formula	space group	system	theory	remark	result	experiment
Hf2TiCN2	P3m1, trigonal	chlorine dopant on a carbon site (ClC), 1 in 4	optB88-vdW	doubtful: it includes the strain energy of another functional's geometry	substitution energy 2.0 eV	-
ordered TiNiSn0.5Si0.5	Pmn21, orthorhombic	-	GGA-PBEsol	-	energy of formation -0.6 eV/atom	-
PbClI	Pnma, orthorhombic	selenium dopant on a chlorine site (SeCl), 1 in 8	GGA-PBE	-	net spin moment of the cell 0.997 μB; largest spin moment on one atom 0.319 μB	-
GaZn	Fmm2	-	GGA-PBE	-	volume 18 Å³/atom	-
elemental silver (Ag)	-	(111) surface, 12.0 Å film	revPBE	-	work function 4.3 eV	work function = 4.62 eV (fcc, (111) face, 295 K, UPS secondary electron cut-off)
HfSTe	P3m1, trigonal	2D slab, 4 layers	LDA	doubtful	work function 5.1 eV	-
ScTlSe2 (11-20) surface	R-3m, rhombohedral	5.9 Å film	GGA-PBEsol	-	surface energy 0.7 J/m2	-
K4NaCl5	C2/m	(100) surface, 6.4 Å film	PBE+D3(BJ)	doubtful: it includes the strain energy of another functional's geometry	surface energy 0.5 J/m2	-
MnPdGe (10-10) surface	P-62m, hexagonal	10.2 Å film	GGA-PBEsol	-	surface energy 1.6 J/m2	-
table salt (NaCl)	-	-	WC	-	calculated band gap 5.0 eV	band gap = 8.5 eV
AgInSn	P3m1	-	GGA-PBEsol	-	bulk modulus 61 GPa	-
CuAu-ordered Ga0.5Al0.5N	-	neutral nitrogen vacancy defect (VN), 32-atom cell	GGA-PBEsol	-	mean outward shift of the defect site's first shell of neighbours -0.044 Å; largest shift of a host atom 0.101 Å	-